When Pd6NiBi in P4/mmm (+1% uniaxial strain along [001]) is calculated with PBEsol+DMFT, the calculated band gap E_g is 0.0 eV.
When MoTiSiC3 in P3m1 is calculated with hybrid DFT (HSE06), the enthalpy of formation is 0.1 eV per atom.
We ran SG4 on MoIr3Al2 in P4/mmm, #123 and found that its lowest optical-branch frequency at the BZ center (negative for an imaginary mode) is 97.40 cm⁻¹.
We ran SOGGA on In2Ga3As2Bi3 in Imm2, #44 (+1.5% (001) biaxial strain) and found that its mean density of states in a window of roughly ±0.2 eV centred on E_F is 0.115 states/eV per atom.
When CuF2 (P21/c) is measured, the ordered moment is 0.75 μB (for Cu, at 1.9 K, by neutron diffraction, on a powder). When rutile-type CuF2 in P42/mnm, #136 is calculated with PBEsol+SOC (remark: not the ground state), the mean density of states in a window of roughly ±0.2 eV centred on E_F is 0.643 states/eV per atom, the maximum spin magnetic moment on a single atom is 0.568 μ_B and the largest orbital moment magnitude on any atom is 0.107 μ_B.
We ran PET-OMat-S (machine-learned potential) on Nb3Mn8Zn in P3m1, #156 and found that its atomic volume is 13 Å^3/atom.
We ran optB88-vdW on CsKIn2O2 in Cm, #8 and found that its conduction-band effective mass is 0.44 m0.
When MgLa3Mn in Pm-3m, #221 is calculated with DFT (PBEsol), the enthalpy of formation is 0.1 eV per atom.